Simulation summary

[rev-vdW-DF2] AlBP2 (space group C2/m): V/N = 16 Å3/atom
[DFT (PBE)] Pr3NiGa10 (space group Pmmm): V/N = 20 Å3/atom
[DFT (PBE)] Al2HfZrSi2 (space group P-3m1): V/N = 17 Å3/atom
[DFT (PBE)] FeZn3C4 (space group Immm), under 8 GPa: V/N = 10 Å3/atom
[AM05] Pt2GeSi (space group P21/m): V/N = 16 Å3/atom
[DFT (PBEsol)] PtNiSi2 (space group Pmc21): V/N = 13 Å3/atom
[DFT (PBEsol)] Al2TaNbO8 (space group Pnc2), +1.5% biaxial strain in the (100) plane: V/N = 10 Å3/atom
[DFT (r2SCAN)] GeZr2O6 (space group Immm): V/N = 10 Å3/atom
[PET-OMat-S (machine-learned potential)] Fe3CoB4 (space group C2221): V/N = 8 Å3/atom
[PET-OMat-S (machine-learned potential)] cubic double perovskite strontium zinc tungstate, under 2 GPa: V/N = 13 Å3/atom; vs measured: Sr2ZnWO6 (Fm-3m) at ambient pressure: volume 12.59 Å³/atom (diffraction)
[DFT (PBEsol)] CdS (cadmium(II) sulfide) (space group P63/mmc): V/N = 20 Å3/atom; vs measured: CdS (F-43m): volume 24.81 Å³/atom (diffraction)
[DFT (r2SCAN)] PtCu (space group Pm-3m), under 12 GPa: V/N = 13 Å3/atom
[DFT (LDA)] TaNbTiVO8 (space group Cm): V/N = 12 Å3/atom
[MACE-MPA-0+D3(BJ) (machine-learned potential)] CdSn5O6 (space group Cm): V/N = 18 Å3/atom
[PET-MAD-S 1.6 (machine-learned potential)] CuBiTe2 (space group R3m), under 3 GPa (remark: doubtful: it relaxed to a cell whose proportions differ from the given one's by over 8%): V/N = 31 Å3/atom
[DFT (PBEsol)] PdPt2Co3O6 (space group C2/m): V/N = 10 Å3/atom